When carbon ditelluride (space group Cmce) (at a pressure of 3 GPa) is calculated with rVV10, the density of states within about 0.2 eV of the Fermi energy is 0.135 states/eV per atom. When In$_9$Ir$_2$Sr (space group P6/mmm) (biaxially strained by +2.4% in the (11-20) plane) is calculated with r2SCAN meta-GGA, the density of states within about 0.4 eV of the Fermi energy is 0.264 states/eV per atom, the ΔE vs. the undeformed cell is 8.484 meV/atom and the average of the two in-plane principal stresses (tension taken as positive) is 2.197 GPa. We ran PET-OMat-S (machine-learned potential) on Bi$_5$As$_4$Te (space group Immm) and found that its volume is 29 Å³ per atom. As measured, AgAlS2 (chalcopyrite, I-42d) has a band gap of 3.13 eV. We ran HSE06 hybrid DFT on silver aluminium sulfide (space group P-4m2) and found that its computed band gap E$_g$ is 2.7 eV. When Ag2ZnSiSSe3 (space group Cm) is calculated with r2SCAN meta-GGA, the electron band mass is 0.16 m₀. When Zn6GeO8 (space group Fm-3m) (at 6 GPa) is calculated with AM05, the density of states within about 0.4 eV of the Fermi energy is 0.188 states/eV per atom. When Ag$_2$LiPt$_5$ (space group I4/mmm) is calculated with PET-MAD-S 1.6 (machine-learned potential) (remark: without LO-TO splitting), the highest phonon wavenumber at q = 0 (without LO–TO splitting) is 391 cm⁻¹. We ran MS-B86bl on Al$_5$Rh$_4$Ti (space group P4/mmm) (biaxially strained by -2.25% in the (001) plane) and found that its volume is 14 Å³ per atom. When CoMgK$_2$H$_6$ (space group P-3m1) (at a pressure of 2.5 GPa) is calculated with PET-OMAD-S (machine-learned potential), the volume is 13 Å³ per atom. We ran HSE06 hybrid DFT on C$_3$Si (space group Pmma) ((001)-plane biaxial strain: +4.5%, cell clamped out of plane) and found that its computed band gap E$_g$ is 1.8 eV. We ran DFT (PBEsol) on Hf$_4$CO (space group Pmmm) and found that its density of states within about 0.4 eV of the Fermi energy is 0.448 states/eV per atom and its energy relative to the I41md ordering is 12.44 meV/atom. Experimentally, SbCl5 (P63/mmc) at ambient pressure has a = 7.414, c = 7.94 Å (diffraction). We ran HSE06+D3 on SbCl5 (space group P63/mmc) (at 1 GPa) and found that its lattice parameter along the a axis is 7.279 Å, its c-axis length is 7.795 Å, its density ρ is 2.776 g/cc, its average distance from each atom to its closest neighbor is 2.306 Å, its smallest first-neighbour distance of antimony is 2.290 Å and its longest Sb bond length in the first coordination shell is 2.339 Å.